Computed values

PbSnSSe (R3m, No. 160); rev-vdW-DF2; volume: 34.2 Å^3/atom
TiTaCN (R3m), on the lattice of TiWCN; r2SCAN; density of states within about 0.2 eV of the Fermi energy: 0.311 states/eV per atom; mean Fermi speed: 7.105 10⁵ m/s
Al<sub>3</sub>P<sub>2</sub>As (P3m1, No. 156); PBE; total (electronic + ionic) dielectric constant: 10.8
In<sub>8</sub>Se<sub>5</sub>S<sub>3</sub> (P3m1, No. 156); r²SCAN+D3(BJ) (remark: doubtful: it includes the strain energy of another functional's geometry); formation energy from the elements: -0.70 eV per atom
TiSiC<sub>2</sub> (R3m, No. 160); optB88-vdW; m<sub>e</sub>*: 0.71 m_0
BiVS4 (P2/m), +1.5% uniaxial strain along [010], other dimensions held; PBE+D3(BJ); max. atomic spin moment m<sub>s</sub>: 0.280 Bohr magnetons; E(ε) − E(0): 1.368 meV/atom; σ (uniaxial, tension positive): 1.614 GPa
rhombohedral Al4C3 (R-3m), +2.4% uniaxial strain along [1-100], other dimensions held; revPBE+D3(BJ); directionally averaged hole effective mass (harmonic mean): 0.713 m_0
AuSb2 (Fm-3m); AM05+SOC; density of states within about 0.2 eV of the Fermi energy: 0.330 states/eV per atom; mean Fermi speed: 10.74 10⁵ m/s
CaPbTi<sub>2</sub>O<sub>6</sub> (P4mm, No. 99), -1.2% uniaxial strain along [110]; PBEsol; unit-cell edge length a: 3.828 Å; unit cell dimension c: 8.229 Å; calculated density: 6.047 g/cm^3; avg. NN distance r<sub>NN</sub>: 1.987 Å; minimum distance from Pb to its nearest neighbors: 2.545 Å; longest Pb–neighbour distance in the first coordination sphere: 2.754 Å
AgCuAl (Imm2, No. 44), at 3 GPa; PBEsol+D3(BJ)+SOC; density of states within about 0.2 eV of the Fermi energy: 0.221 states/eV per atom; mean Fermi speed: 10.97 10⁵ m/s
ScInN<sub>2</sub> (R-3m, No. 166), +2.4% biaxial strain in the (0001) plane; PBEsol; volume: 12.3 Å^3/atom
wurtzite BP (P6<sub>3</sub>mc, No. 186), +0.5% biaxial strain in the (0001) plane; r2SCAN (remark: without LO-TO splitting); top zone-centre optical mode: 807 cm-1; vs expt.: unstrained BP (zinc blende, F-43m): highest zone-centre phonon 794 cm⁻¹ (300 K, Raman scattering)